Calculated properties

According to TM, a (100) thin film of Ag₃Au₈ (approximately 13 Å thick, {510} in cubic notation) has a calculated band gap of 0.0 eV.

At the HSE06 level, the (010) surface of Cs2SrZn2S4 in C2/m (6.1 Å film) shows a calculated band gap of 1.7 eV.

According to PBEsol, the (112̄0) Al₃InN₄ surface in R3m, no. 160 (8.0-Å-thick slab) has a calculated band gap of 1.3 eV.

According to PBEsol, the (101) Mo₄NbW₅ surface in P4/mmm, no. 123 (12.4-Å-thick slab) has a calculated band gap of 0.0 eV.

At the r2SCAN+SOC level, a two-dimensional crystal of Cl₆Li₂Os in R3̄, no. 148 (thickness 1 layer) shows a calculated band gap of 0.3 eV.

According to HSE06, the (100) As₃BGa₂ surface in I4̄m2, no. 119 (5.6-Å-thick slab) has a calculated band gap of 0.0 eV.

At the HSE06 level, the (100) Ba₄BiI₅ surface in Immm, no. 71 (10.3-Å-thick slab) shows a calculated band gap of 1.4 eV.

At the HSE06 level, Ag₂Cu₃Pt in R3m, no. 160 shows a calculated band gap of 0.0 eV.

At the r2SCAN+SOC level, the (100) NbTa₃V surface in C2/m, no. 12 (6.6-Å-thick slab) shows a calculated band gap of 0.0 eV.

According to HSE06, the (100) Al₃As₂P surface in C2, no. 5 (11.9-Å-thick slab) has a calculated band gap of 1.7 eV.

According to LDA, a two-dimensional crystal of BrRhTe in P2₁/m, no. 11 (2L) has a calculated band gap of 0.4 eV.

According to HSE06, As₃Fe₃TaTi₂ in Amm2, no. 38 has a calculated band gap of 0.0 eV.

According to LDA, the (110) surface of RhNiCu4 in P4/mmm (3.6 Å film) has a calculated band gap of 0.0 eV.

According to PBEsol, the (110) surface of CaCuBi in F-43m (7.0 Å film) has a calculated band gap of 0.4 eV.

At the HSE06 level, CCr₂Lu₂Si₂ in Fmmm, no. 69 shows a calculated band gap of 0.0 eV.

At the HSE06 level, Ag₄AuIn in C2/m, no. 12 shows a calculated band gap of 0.0 eV.

At the r2SCAN+D3(BJ)-ATM level, the (001) In₂O₅V surface in Cmcm, no. 63 (5.1-Å-thick slab) shows a calculated band gap of 0.0 eV.

According to MGGAC, a two-dimensional crystal of HfS₂ in R3̄m, no. 166 (4L) has a calculated band gap of 1.8 eV. In experiments on bulk HfS2 (CdI2-type layered hexagonal, P-3m1), the band gap is 2.01 eV (single crystal, 300 K, optical absorption).

At the vdW-DF-cx level, the (10-10) surface of BaIrGa2 in P63/mmc (7.4 Å film) shows a calculated band gap of 0.0 eV.

According to r2SCAN+D3(BJ)-ATM, the (001) Cu₂V surface in I4/mmm, no. 139 (11.3-Å-thick slab) has a calculated band gap of 0.0 eV.

At the HISS+SOC level, Sn2GeSe4 in C2/m shows a calculated band gap of 0.0 eV.

According to HSE06, the (110) Al₃Ir₂La surface in Cmcm, no. 63 (18.5-Å-thick slab) has a calculated band gap of 0.0 eV.

At the PBEsol level, the (100) PbSe₅Sn₄ surface in C2/m, no. 12 (12.2-Å-thick slab) (remark: doubtful: the cells may differ in a second way, such as a distortion that only some of them made, so their differences needn't come from the stated change) shows a calculated band gap of 0.7 eV.

According to HSE06, a (100) thin film of Hf₃Si (t ≈ 11 Å, outermost Hf atoms replaced with Zr) has a calculated band gap of 0.0 eV.